DFT results

Compound, Space group, System, Theory, Remark, Result, measured
MoNiSi, F-43m, -, DFT (LDA), -, density of states within about 0.2 eV of the Fermi energy 1.395 states/eV per atom; mean Fermi speed 2.019 10⁵ m/s; spin polarisation near the Fermi level 9.50 %; largest single-site spin moment (m_max) 0.658 μ_B, -
Zr3CN2, C2/m, -, DFT (r2SCAN), -, Zr-site bond length averaged over the 6 nearest neighbours 2.314 Å, -
orthorhombic NbPO5, Pnma, -, DFT (PBEsol), -, mean atomic volume 14.6 Å³ per atom, volume 14.25 Å³/atom (diffraction)
Mo3CrN4, P-3m1, "+1.6% strain along the [1-100] axis, no transverse cell relaxation", DFT (PBEsol), -, mean distance to the closest neighbouring atom 2.115 Å; minimum first-shell coordination distance d_min of N 2.039 Å; longest center-to-vertex distance in the N coordination polyhedron 2.166 Å, -
NaLiNb2O6, R3, -, DFT (PBEsol), -, unit-cell edge length a 5.335 Å; cell length c 13.80 Å; D_calc 4.565 g/cc; mean distance to the closest neighbouring atom 1.957 Å; minimum first-shell coordination distance d_min of O 1.884 Å; longest center-to-vertex distance in the O coordination polyhedron 2.294 Å, -
Zn2InAl3O8, Cm, -, DFT (PBE), doubtful, hole conductivity effective mass (directional harmonic mean) 2.023 mₑ, -
Hf2Au, I4/mmm, (001) plane strained biaxially by +1.5%, DFT (PBE), -, out-of-plane strain normal to (001) -1.911 %, -
ordered Ta0.5Nb0.5Co3, Fm-3m, -, revTPSS, -, calculated band gap E_g 0.00 eV, -
PbPSe3, P21/c, -, DFT (PBE), -, calculated band gap E_g 1.67 eV, "band gap 1.88 eV (monoclinic, indirect)"
ordered Zr0.5Hf0.5S2, P-6m2, -, DFT (LDA), doubtful, density of states within about 0.2 eV of the Fermi energy 0.211 states/eV per atom, -
ordered Sn0.3Ge0.3Si0.4, Imm2, (100) plane strained biaxially by +2.4%, DFT (PBE), -, mean atomic volume 26.6 Å³ per atom, -
HfTi2N3, C2/m, (001) plane strained biaxially by +3%, PET-OMat-S (machine-learned potential), -, E(ε) − E(0) 26.27 meV per atom; half-trace of the in-plane stress tensor (compression negative) 13.10 GPa, -
Ti2Pt2SiGe, P-4m2, -, DFT (PBE), -, mean atomic volume 17.5 Å³ per atom, -
MgHgZnO3, P3m1, -, SevenNet-l3i5 (machine-learned potential), -, lowest zone-center optical phonon frequency (negative if imaginary) 36.62 cm-1, -
MgMn, Pm-3m, -, AM05, not the ground state, density of states within about 0.2 eV of the Fermi energy 0.814 states/eV per atom; mean Fermi speed 3.723 10⁵ m/s; spin polarisation near the Fermi level -42.54 %; largest single-site spin moment (m_max) 3.360 μ_B, -
ordered Zr0.25Ti0.75Si2, C222, (001) plane strained biaxially by +1%, PET-OMAD-S (machine-learned potential), -, mean atomic volume 14.7 Å³ per atom, -
Cu2InGaO4, P-3m1, -, MACE-MPA-0 (machine-learned potential), -, C44 27.29 GPa, -
Cd3S2Se, Cm, -2.25% biaxial strain in the (100) plane, MACE-MPA-0 (machine-learned potential), -, E(ε) − E(0) 4.959 meV per atom; half-trace of the in-plane stress tensor (compression negative) -1.288 GPa, -
AlYO3, P3m1, at 4 GPa, vdW-DF-cx, -, mean atomic volume 11.3 Å³ per atom, AlYO3 (P63/mmc) at ambient pressure: volume 12.34 Å³/atom (diffraction)
Pb2FeHgO4, P4/mmm, -, DFT (PBEsol), -, density of states within about 0.2 eV of the Fermi energy 0.311 states/eV per atom; spin polarisation near the Fermi level -73.02 %; largest single-site spin moment (m_max) 2.317 μ_B, -
CuO, Fm-3m, -, DFT (PBEsol), -, D_calc 7.248 g/cc; mean distance to the closest neighbouring atom 2.089 Å; unit-cell edge length a 4.177 Å; Cu-site bond length averaged over the 6 nearest neighbours 2.089 Å, CuO (C2/c): density 6.45 g/cm³ (298 K)
Mg2Sc2AlGaO8, Pm, +1.6% strain applied along the [100] axis, PET-OMat-S (machine-learned potential), -, mean atomic volume 11.4 Å³ per atom, -
BaSrTi2O6, Fm-3m, -, r2SCANh, doubtful: it includes the strain energy of another functional's geometry, total-energy difference E − E(ordered Amm2) 12.33 meV per atom, -
Zr3Ge3N8, C2, +0.5% biaxial strain in the (100) plane, DFT (PBEsol), -, calculated smallest direct gap 1.520 eV, -